Computed values

DFT (PBE) predicts that LiScF₄ (No. 166) has a wavenumber of the lowest-lying optical phonon at the Brillouin zone centre (negative if imaginary) of -154.9 cm^-1.
MEAM (force field) predicts that hcp Mg (pressure: 4 GPa) (remark: without LO-TO splitting) has a highest-frequency Γ mode without LO–TO splitting of 291 cm^-1. In experiments on Mg (hcp, P63/mmc) at ambient pressure, the highest zone-centre phonon is 241 cm⁻¹ (290 K, Γ3+ mode, from force-constant fit to measured phonon data).
DFT (LDA) predicts that InB5P6 (Amm2) (remark: doubtful: it includes the strain energy of another functional's geometry) has a formation energy from the elements of 0.3 eV/atom.
r2SCAN+rVV10 gives WPtSe4 (P3m1) a volume per atom of 22 Å3/atom.
PET-OMat-S (machine-learned potential) gives D022 TaAl₃ (remark: without LO-TO splitting) a highest-frequency Γ mode without LO–TO splitting of 348 cm^-1.
DFT (LDA) predicts that Co₆TiSiGe₅ (No. 183) (uniaxial strain ε = -1.5% along [0001]) has a magnetic moment per atom of 0.0 μB/atom.
optB86b-vdW predicts that cubic K₂ReBr₆ (remark: not the ground state) has a maximum local spin moment of 2.347 μB.
DFT (r2SCAN) gives ordered Hf₀.₄Ti₀.₆C (No. 166) a near-Fermi-level density of states (DOS, window half-width ≈ 0.2 eV) of 0.132 states/eV per atom.
DFT (PBEsol) predicts that Zr₂Al (No. 140) (+1% biaxial strain parallel to (001)) has a near-Fermi-level density of states (DOS, window half-width ≈ 0.2 eV) of 1.102 states/eV per atom, a ΔE vs. the undeformed cell of 1.538 meV atom⁻¹ and a mean in-plane normal stress in the tension-positive convention of 0.873 GPa.
MACE-MPA-0 (machine-learned potential) predicts that BaSnNb₂O₆ (No. 123) has a formation energy from the elements of -2.4 eV/atom.
DFT (PBEsol) predicts that rutile TiO2 (P42/mnm) has a D_calc of 4.270 g cm⁻³, an average nearest-neighbor distance of 1.944 angstrom, an a of 4.594 angstrom, a unit cell dimension c of 2.943 angstrom and a Ti-site bond length averaged over the 6 nearest neighbours of 1.955 angstrom. As measured, it has a density of 4.25 g/cm³ (rutile, from X-ray cell) and a = 4.593 Å (rutile).
MACE-MPA-0 (machine-learned potential) predicts that Sc₆ZnInC₂ (No. 123) (remark: without LO-TO splitting) has a highest-frequency Γ mode without LO–TO splitting of 448 cm^-1.